Simulation summary

| compound | space group | theory | result | experiment |
|---|---|---|---|---|
| orthorhombic VRbSe₂ | Fddd | r2SCAN+rVV10 | largest spin moment within a sphere 1.63 μB | - |
| orthorhombic InGd | Pmmm | r²SCAN | largest spin moment within a sphere 7.42 μB | - |
| Rb3LaNp2O9 | P-3m1 | r2SCAN+U | largest spin moment within a sphere 1.08 μB | - |
| trigonal NiBiAgF₆ | P3̄1c | r2SCAN+U | largest spin moment within a sphere 1.75 μB | - |
| Sr4CrMoO8 | C2/m | r2SCAN+U | largest spin moment within a sphere 2.30 μB | - |
| monoclinic PdCoY₄ | C2/c | r²SCAN | largest spin moment within a sphere 1.16 μB | - |
| orthorhombic GaInMnO₄ | Imma | r2SCAN+U | largest spin moment within a sphere 4.24 μB; best other order less best altermagnet -4.4 meV per magnetic atom | - |
| monoclinic Ba₃O₆P | Cm | r²SCAN | largest spin moment within a sphere 0.48 μB; best other order less best altermagnet -2.0 meV per magnetic atom | - |
| NiSe5 | Cmmm | r2SCAN+rVV10 | largest spin moment within a sphere 0.69 μB | - |
| trigonal Mn₂CaSb₂ | P3̄m1 | r2SCAN+rVV10 | largest spin moment within a sphere 4.22 μB | ordered moment 3.46 μB (for Mn, neutron diffraction) |
| orthorhombic FeGeOTe | Pbcm | r2SCAN+rVV10 | largest spin moment within a sphere 3.23 μB; mean spin splitting in the top 1 eV of filled states 0.064 eV; mean spin splitting in the bottom 1 eV of empty states 0.051 eV; best other order less best altermagnet 0.8 meV per magnetic atom | - |
| SrMnPF | P4/nmm | r²SCAN | largest spin moment within a sphere 3.74 μB | - |
| monoclinic RhSr₂TeO₆ | C2/m | r²SCAN | largest spin moment within a sphere 0.63 μB | - |
| orthorhombic CrVTi | Amm2 | r²SCAN | largest spin moment within a sphere 0.99 μB | - |
| trigonal VInYCl₆ | P3̄1c | r2SCAN+U+rVV10 | largest spin moment within a sphere 2.50 μB | - |
| rhombohedral CoZnLa₂O₆ | R3̄ | r2SCAN+U | largest spin moment within a sphere 1.07 μB | - |